Simulation summary

Q: What does DD-RSH-CAM give for Ti3Fe5RuGe3 (space group Imm2)?
A: The theoretical Eg is 1.63 eV.

Q: What does r2SCAN meta-GGA give for Re substituting for Al in CuAlTe2 (space group I-42d) (1 in 8)?
A: The theoretical largest eigenvalue gap in the neighborhood of the Fermi level is 0.466 eV and the theoretical energy gap between occupied and unoccupied states is 0.466 eV.
In experiments on undoped CuAlTe2 (I-42d), the band gap is 2.06 eV.

Task: estimate the DFT (PBEsol) result for Al3Ge2Sc2 (space group C2/m).
Answer: volume per atom 17.4 Å^3/atom

Task: estimate the HSE06 hybrid DFT result for a neutral Pb-on-Ge antisite (site 2 of 3) in PbGe4O9 (space group C2) (28-atom cell, from the pure elements) (remark: doubtful: it includes the strain energy of another functional's geometry).
Answer: defect formation energy 3.82 eV

Task: estimate the HISS result for B-type O3Y2 (001) (5.6 Å thick) (remark: doubtful: it includes the strain energy of another functional's geometry).
Answer: surface energy 2.07 J m-2
In the lab, O3Y2 (monoclinic, C2/m) shows a mean surface energy of 2.78 J/m² (surface enthalpy).

Task: estimate the r2SCAN meta-GGA result for Ni2YZn (space group Pmma).
Answer: mean density of states in a window of roughly ±0.4 eV centred on EF 0.671 states/eV per atom

Q: What does r2SCAN meta-GGA give for Fe substituting for Al (Fe_Al) in B20 AlPd (1 in every 16 substituted)?
A: The unit-cell parameter a is 4.865 Å, the doped-site bond distance d_avg, averaged over the 7 nearest neighbours is 2.628 Å and the atomic volume change ΔΩ/Ω0 is 0.011 %.

Q: What does SevenNet-l3i5 (machine-learned potential) give for N substituting for O (N_O) (site 1 of 2) in Bi2CdO6Pb (space group R3) (1 in every 24 substituted)?
A: The substitution energy is 3.88 eV.

Task: estimate the PBEsol+U result for Mn substituting for Sn in Sr2SnO4 (space group P42/ncm) (1 in 4).
Answer: net spin magnetic moment per cell 3 Bohr magnetons and largest local spin magnetic moment μ_spin 2.935 Bohr magnetons

Task: estimate the DFT (PBEsol) result for a neutral Ta-on-Nb antisite (site 2 of 2) in Ta3Nb2CrC6 (space group P3m1) (48-atom cell).
Answer: mean density of states in a window of roughly ±0.4 eV centred on EF 0.403 states/eV per atom, spin polarisation near the Fermi level 15.97 %, net spin magnetic moment per cell 6.28 Bohr magnetons and largest local spin magnetic moment μ_spin 1.578 Bohr magnetons

Task: estimate the r2SCAN meta-GGA result for a (10-10) film of Fe4MoTa (around 8 angstroms thick, outermost iron swapped out for cobalt) (remark: doubtful).
Answer: mean density of states in a window of roughly ±0.2 eV centred on EF 1.008 states/eV per atom, spin polarisation near the Fermi level -3.38 % and largest local spin magnetic moment μ_spin 2.582 Bohr magnetons

Q: What does v2-sregTM give for Al2Au2Zr (100) (space group P4/nmm) (8.1 Å thick)?
A: The E_vac − EF is 4.55 eV.

Q: What does v2-sregTM give for the neutral N interstitial (N_i) in AlGa2Hf2 (space group Fdd2) (cell size N_atoms = 30)?
A: The mean density of states in a window of roughly ±0.4 eV centred on EF is 0.402 states/eV per atom.

Q: What does DFT (PBEsol) give for the (010) surface of Pt5Sn (space group Cmmm) (11.9 Å film)?
A: The mean density of states in a window of roughly ±0.2 eV centred on EF is 0.835 states/eV per atom.

Q: What does HSE06 hybrid DFT give for Au4Cu2Li3 (space group C2/m)?
A: The mean density of states in a window of roughly ±0.4 eV centred on EF is 0.215 states/eV per atom.

Task: estimate the rMS-RPBEl result for Si substituting for C (Si_C) in CMo3N3Ta (space group P3m1) (1 in every 4 substituted) (remark: doubtful: the average over energy may be far from the value at the Fermi level itself, and can even change the other way).
Answer: mean density of states in a window of roughly ±0.4 eV centred on EF 0.321 states/eV per atom

Q: What does SevenNet-l3i5 (machine-learned potential) give for InGa4As5 (space group I-4m2) (remark: without LO-TO splitting)?
A: The ω_max(Γ) is 239 cm⁻¹.

Task: estimate the DFT (PBEsol) result for a neutral Mg-on-Sn antisite (Mg_Sn) in LaMgSn (space group P4/nmm) (24-atom supercell, referenced to the pure elements).
Answer: defect formation energy 2.07 eV

Task: estimate the DFT (PBEsol) result for Co2HoSi2 (100) (space group I4/mmm) (3.8 Å thick).
Answer: total magnetic moment per atom 0.72 Bohr magnetons per atom

Task: estimate the HSE06 hybrid DFT result for Mg substituting for Hf (Mg_Hf) (13-fold site) in Hf3Te2 (space group I4/mmm) (1 in every 15 substituted) (remark: doubtful: it includes the strain energy of another functional's geometry).
Answer: substitution energy 0.91 eV

Task: estimate the DFT (PBEsol) result for Sc4GaTe2Se (space group P2/m).
Answer: mean density of states in a window of roughly ±0.4 eV centred on EF 0.431 states/eV per atom

Q: What does SOGGA give for Al2Co3Ga2 (0001) (space group R-3m) (6.4 Å thick)?
A: The mean density of states in a window of roughly ±0.2 eV centred on EF is 0.678 states/eV per atom.

Task: estimate the DFT (PBEsol) result for Al3As5Ga2 (010) (space group Cm) (6.0 Å thick).
Answer: surface energy 0.81 J m-2

Q: What does HSE06 hybrid DFT give for a neutral missing Ga atom (v_Ga) (site 2 of 3) in Al3Ga3N5P (space group Pm) (cell size N_atoms = 24)?
A: The theoretical energy gap between occupied and unoccupied states is 0.368 eV, the net spin magnetic moment per cell is 1 Bohr magnetons and the largest local spin magnetic moment μ_spin is 0.537 Bohr magnetons.

Task: estimate the DFT-LDA result for AsCaZn (010) (space group C2/m) (6.3 Å thick).
Answer: ionization energy 3.71 eV

Q: What does HSE06 hybrid DFT give for CoNi3Pt2 (10-10) (space group P-3m1) (9.1 Å thick) (remark: doubtful: it includes the strain energy of another functional's geometry)?
A: The surface energy is 1.73 J m-2.

Q: What does HSE06 hybrid DFT give for the (111) surface of SrTl3 (space group Pm-3m) (11.3 Å film) (remark: doubtful: it includes the strain energy of another functional's geometry)?
A: The surface energy is 0.41 J m-2.

Task: estimate the TASK result for the neutral N self-interstitial (N_i) in C2N2PbS2 (space group C2/c) (cell size N_atoms = 28).
Answer: net spin magnetic moment per cell 1 Bohr magnetons and largest local spin magnetic moment μ_spin 0.348 Bohr magnetons

Task: estimate the rVV10 result for P substituting for S (P_S) (site 4 of 5) in MoS5Te3W3 (space group P1) (1 in every 10 substituted) (remark: doubtful: it relaxed to a cell whose proportions differ from the given one's by over 8%).
Answer: substitution energy 1.51 eV

Task: estimate the r2SCAN meta-GGA result for elpasolite-type F6FeK2Li.
Answer: largest local spin magnetic moment μ_spin 4.162 Bohr magnetons

Q: What does WC give for the (100) surface of orthorhombic BeSiN2 (space group Pna21) (10.0 Å film)?
A: The electron affinity is 3.17 eV.

Q: What does r2SCAN meta-GGA give for LiRhS2 (10-10) (space group P-3m1) (6.2 Å thick)?
A: The mean nearest-neighbor separation is 2.378 Å, the film thickness measured between the outermost atomic centers is 4.830 Å and the minimum interatomic distance is 2.319 Å.